crystal; space group; method; remark; result; measured
Cs2AgFeF6; P4/mmm; r2SCAN+U; -; "largest local moment 4.03 Bohr magnetons; magnetization 0.00 T; magnetic energy difference ΔE = E_other − EFM (lowest-energy other order) -38 meV per magnetic atom"; -
Li2CoSiO4; P1; r2SCAN+U; -; "largest local moment 2.50 Bohr magnetons; magnetization 0.00 T; magnetic energy difference ΔE = E_other − EFM (lowest-energy other order) -18 meV per magnetic atom"; -
La2MnGeO6; R-3; r2SCAN+U; -; "largest local moment 4.18 Bohr magnetons; magnetization 0.00 T; magnetic energy difference ΔE = E_other − EFM (lowest-energy other order) -12 meV per magnetic atom"; -
Sr2CuRuO6; Cm; r²SCAN; -; "largest local moment 1.33 Bohr magnetons; magnetization 0.00 T"; -
Mn4GeAs3; Pmm2; r²SCAN; -; "largest local moment 3.65 Bohr magnetons; magnetization 1.19 T; abs((N_↑ − N_↓)/(N_↑ + N_↓)) at EF 10 %; magnetic energy difference ΔE = E_other − EFM (lowest-energy other order) 21 meV per magnetic atom"; -
V2MoCl6; C2/c; r2SCAN+U+rVV10; -; "largest local moment 2.81 Bohr magnetons; magnetization 0.00 T; magnetic energy difference ΔE = E_other − EFM (lowest-energy other order) -60 meV per magnetic atom"; -
Cr3NbO8; P2; r2SCAN+U; -; "largest local moment 2.25 Bohr magnetons; magnetization 0.68 T; abs((N_↑ − N_↓)/(N_↑ + N_↓)) at EF 100 %; magnetic energy difference ΔE = E_other − EFM (lowest-energy other order) 10 meV per magnetic atom"; -
GdMo2BeB5; P63/mmc; r²SCAN; -; "largest local moment 6.98 Bohr magnetons; magnetization 0.00 T; abs((N_↑ − N_↓)/(N_↑ + N_↓)) at EF 0.0 %; magnetic energy difference ΔE = E_other − EFM (lowest-energy other order) -2 meV per magnetic atom"; -
Cu4V2O9; P-1; r²SCAN; -; "largest local moment 0.45 Bohr magnetons; magnetization 0.00 T; magnetic energy difference ΔE = E_other − EFM (lowest-energy other order) -284 meV per magnetic atom"; -
BaCoS2; P21/m; r²SCAN; -; "largest local moment 2.22 Bohr magnetons; magnetization 0.00 T; magnetic energy difference ΔE = E_other − EFM (lowest-energy other order) -133 meV per magnetic atom"; BaCoS2 (P4/nmm): ordered moment = 3 μB (for Co, roughly, by neutron diffraction, on a powder)
KV2F6; P4/mmm; r²SCAN; the magnetic order is undecided; "largest local moment 1.86 Bohr magnetons; magnetization 0.46 T; abs((N_↑ − N_↓)/(N_↑ + N_↓)) at EF 100 %; magnetic energy difference ΔE = E_other − EFM (lowest-energy other order) 2 meV per magnetic atom"; -
Ca4Mn3SnO12; P21/c; r2SCAN+U; -; "largest local moment 2.64 Bohr magnetons; magnetization 0.48 T; magnetic energy difference ΔE = E_other − EFM (lowest-energy other order) 3.6 meV per magnetic atom"; -
Rb3Fe5O9; P-3m1; r2SCAN+U; -; "largest local moment 4.01 Bohr magnetons; magnetization 0.00 T; magnetic energy difference ΔE = E_other − EFM (lowest-energy other order) -196 meV per magnetic atom"; -
HgFe(SCN)4; I-4; r²SCAN; -; "largest local moment 3.22 Bohr magnetons; magnetization 0.00 T"; -
MnScTiO4; C2/c; r2SCAN+U+rVV10; -; "largest local moment 4.05 Bohr magnetons; magnetization 0.00 T; magnetic energy difference ΔE = E_other − EFM (lowest-energy other order) -19 meV per magnetic atom"; -
C1b MnPdSb; -; GGA-PBE; -; "largest local moment 3.93 Bohr magnetons; magnetization 0.79 T; abs((N_↑ − N_↓)/(N_↑ + N_↓)) at EF 47 %; magnetic energy difference ΔE = E_other − EFM (lowest-energy other order) 122 meV per magnetic atom"; ordered moment = 3.95 μB (half-Heusler, for Mn, spin moment only, XMCD sum rules), saturation moment per atom = 1.32 μB (C1b)
Mo2Mn4AlSi; R-3m; r²SCAN; the magnetic order is undecided; "largest local moment 3.34 Bohr magnetons; magnetization 1.11 T; abs((N_↑ − N_↓)/(N_↑ + N_↓)) at EF 24 %; magnetic energy difference ΔE = E_other − EFM (lowest-energy other order) 2 meV per magnetic atom"; -
ZnMnCl4; Fdd2; r2SCAN+U; -; "largest local moment 4.48 Bohr magnetons; magnetization 0.00 T; magnetic energy difference ΔE = E_other − EFM (lowest-energy other order) -14 meV per magnetic atom"; -
K3Ba3CrAs4; P63mc; r²SCAN; -; "largest local moment 3.02 Bohr magnetons; magnetization 0.09 T; abs((N_↑ − N_↓)/(N_↑ + N_↓)) at EF 100 %; magnetic energy difference ΔE = E_other − EFM (lowest-energy other order) 49 meV per magnetic atom"; -
Lu2Co15Cu2; C2/m; r²SCAN; -; "largest local moment 1.95 Bohr magnetons; magnetization 1.23 T; abs((N_↑ − N_↓)/(N_↑ + N_↓)) at EF 57 %; magnetic energy difference ΔE = E_other − EFM (lowest-energy other order) 106 meV per magnetic atom"; -
Re4CoAl3; P4/mmm; r²SCAN; -; "largest local moment 0.61 Bohr magnetons; magnetization 0.03 T; abs((N_↑ − N_↓)/(N_↑ + N_↓)) at EF 6 %; magnetic energy difference ΔE = E_other − EFM (lowest-energy other order) 0.0 meV per magnetic atom"; -
MnW2Cl8; P2/m; r2SCAN+U+rVV10; -; "largest local moment 4.45 Bohr magnetons; magnetization 0.00 T; magnetic energy difference ΔE = E_other − EFM (lowest-energy other order) -30 meV per magnetic atom"; -
V3F8; P2/m; r2SCAN+rVV10; -; "largest local moment 1.80 Bohr magnetons; magnetization 0.60 T; abs((N_↑ − N_↓)/(N_↑ + N_↓)) at EF 100 %; magnetic energy difference ΔE = E_other − EFM (lowest-energy other order) 5.2 meV per magnetic atom"; -
FeAl(PO4)2; C2; r2SCAN+U; -; "largest local moment 3.86 Bohr magnetons; magnetization 0.00 T; magnetic energy difference ΔE = E_other − EFM (lowest-energy other order) -6 meV per magnetic atom"; -
Cr2O2(BO3); C2/c; GGA-PBE; -; "largest local moment 2.03 Bohr magnetons; magnetization 0.00 T; abs((N_↑ − N_↓)/(N_↑ + N_↓)) at EF 0.0 %; magnetic energy difference ΔE = E_other − EFM (lowest-energy other order) -1 meV per magnetic atom"; -
CoReF6; R-3; GGA-PBE; -; "largest local moment 2.47 Bohr magnetons; magnetization 0.00 T"; -
OsOF3; Cc; r²SCAN; -; "largest local moment 0.89 Bohr magnetons; magnetization 0.00 T; magnetic energy difference ΔE = E_other − EFM (lowest-energy other order) -176 meV per magnetic atom"; -
Rb2CoCl6; Fm-3m; r2SCAN+U; the magnetic order is undecided; "largest local moment 0.13 Bohr magnetons; magnetization 0.05 T; abs((N_↑ − N_↓)/(N_↑ + N_↓)) at EF 79 %; magnetic energy difference ΔE = E_other − EFM (lowest-energy other order) 2 meV per magnetic atom"; -
CoMn2F6; P2/m; r2SCAN+U; -; "largest local moment 4.29 Bohr magnetons; magnetization 0.72 T; magnetic energy difference ΔE = E_other − EFM (lowest-energy other order) -14.5 meV per magnetic atom"; -
RuO(PO4); P4/n; r²SCAN; -; "largest local moment 1.16 Bohr magnetons; magnetization 0.00 T; magnetic energy difference ΔE = E_other − EFM (lowest-energy other order) -233 meV per magnetic atom"; -
MnTiO4; C2/m; r2SCAN+U; -; "largest local moment 2.65 Bohr magnetons; magnetization 0.00 T; magnetic energy difference ΔE = E_other − EFM (lowest-energy other order) -2 meV per magnetic atom"; -
Na4NiO4; P-1; r²SCAN; -; "largest local moment 1.99 Bohr magnetons; magnetization 0.00 T; magnetic energy difference ΔE = E_other − EFM (lowest-energy other order) -11 meV per magnetic atom"; -